formula & space group & system & functional & remark & result & experimental value \\
\hline
TiNb$_{3}$S$_{4}$Se$_{4}$ & P3m1 & - & rVV10 & - & spin polarisation near the Fermi level -8.88 %; shear modulus (Hill average) 19.38 GPa; Young's modulus (Hill average) 50.79 GPa; elastic constant C11 139.5 GPa; elastic constant C12 46.04 GPa; elastic constant C13 12.96 GPa & - \\
In$_{2}$Ga$_{3}$AlAs$_{6}$ & C222 & (001)-plane biaxial strain: +3%, cell clamped out of plane & GW (G0W0 from HSE06) & - & calculated smallest direct gap 0.790 eV & - \\
AuZn3 & Pmm2 & on the lattice of AuAg3 & PBEsol & - & calculated band gap 0.00 eV & unstrained AuZn3 (primitive cubic, Pm-3n): band gap = 0 eV (a metal, no gap) \\
V$_{2}$Mn$_{3}$CoPb$_{2}$ & R3m & - & HSE06 & doubtful & calculated band gap 0.62 eV & - \\
FeCoPd4Ni10 & C2/m & +1% uniaxial strain along [010], other dimensions held & HSE06 & - & density of states within about 0.4 eV of the Fermi level 0.323 states/eV per atom; spin polarisation near the Fermi level -34.13 %; largest spin moment on one atom 3.411 μB & - \\
CePt$_{4}$In & F$\bar{4}$3m & biaxially strained by +1% in the (001) plane & PET-OMat-S (machine-learned potential) & - & energy relative to the unstrained cell 2.225 meV/atom; mean in-plane stress, positive in tension 1.854 GPa & - \\
ScGaWO$_{6}$ & P$\bar{3}$1c & - & rSCAN & doubtful & hole mass (harmonic mean over directions) 2.645 m_e & - \\
Al$_{4}$BN$_{4}$P & R3m & at 1 GPa & r2SCAN & - & density 3.143 g/cm³; mean distance to the nearest neighbour 1.835 Å; mean distance from the P site to its first shell of neighbours 2.231 Å & - \\
NiAg$_{2}$Cu$_{4}$ & R3m & - & PBEsol & - & energy of formation 0.12 eV/atom & - \\
Li$_{9}$NSe$_{3}$ & Pm$\bar{3}$m & in the Li$_{9}$NS$_{3}$ lattice & HSE06 & - & calculated band gap 3.18 eV & - \\
TiPtSe$_{4}$ & P$\bar{3}$m1 & in the TiPtS$_{4}$ lattice & HSE06+D3(BJ) & - & calculated band gap 0.00 eV & - \\
C$_{4}$H$_{7}$I$_{2}$NS$_{2}$ & Cc & ε_[010] = +0.8%, uniaxial & PBEsol & - & lowest optical phonon at the zone centre (negative if imaginary) 20.56 cm⁻¹; mean electronic relative permittivity 3.871; long-wavelength refractive index (mean over directions) 1.968 & - \\
CO$_{2}$-III & - & at 8 GPa & rev-vdW-DF2 & - & volume 10.6 Å³/atom & CO2 (Pa-3) at ambient pressure: volume = 14.82 Å³/atom (150 K, diffraction) \\
HfFePd$_{6}$ & P4/mmm & biaxially strained by -2.4% in the (001) plane & PBEsol & - & energy relative to the unstrained cell 14.58 meV/atom; mean in-plane stress, positive in tension -6.936 GPa & - \\
KCd$_{2}$BO$_{3}$F$_{2}$ & R32 & - & PBEsol & - & density 3.378 g/cm³; mean distance to the nearest neighbour 1.882 Å; lattice constant a 5.168 Å; mean distance from the Cd site to its 4 nearest neighbours 2.142 Å & - \\
La$_{4}$Co$_{2}$ZnCd$_{2}$ & Pm & biaxially strained by -1.5% in the (001) plane & r2SCAN & - & volume 24.5 Å³/atom & - \\
W$_{2}$FePt$_{9}$ & P4/mmm & - & BEEF-vdW & - & energy of formation -0.13 eV/atom & - \\
ZrSnS$_{4}$ & P$\bar{4}$m2 & - & PBEsol & - & volume 23.0 Å³/atom & - \\
YV$_{2}$O$_{6}$ & P$\bar{3}$1m & - & TPSS & - & net moment 0.11 μB/atom & - \\
NaCaSbCl$_{6}$ & P312 & - & BLYP & - & mean electron mass 1.40 m_e & - \\
beta-W & - & - & HSEsol & - & calculated band gap 0.00 eV & band gap = 0 eV (β, a metal, no gap) \\
ordered MgCu$_{2}$Si$_{0.5}$Ge$_{0.5}$S$_{3}$Se & Cm & at 5 GPa & r2SCAN & - & longest distance from Mg to its first shell of neighbours 2.529 Å; change in volume -5.622 % & - \\
Fe$_{2}$Pd & P$\bar{3}$m1 & - & HSE12 & - & density of states within about 0.2 eV of the Fermi level 0.333 states/eV per atom; spin polarisation near the Fermi level -25.77 %; largest spin moment on one atom 3.513 μB & - \\
Li$_{2}$TlCl$_{5}$ & I4mm & - & HSE06 & - & calculated smallest direct gap 3.388 eV; median energy of the optical transitions 10.37 eV & - \\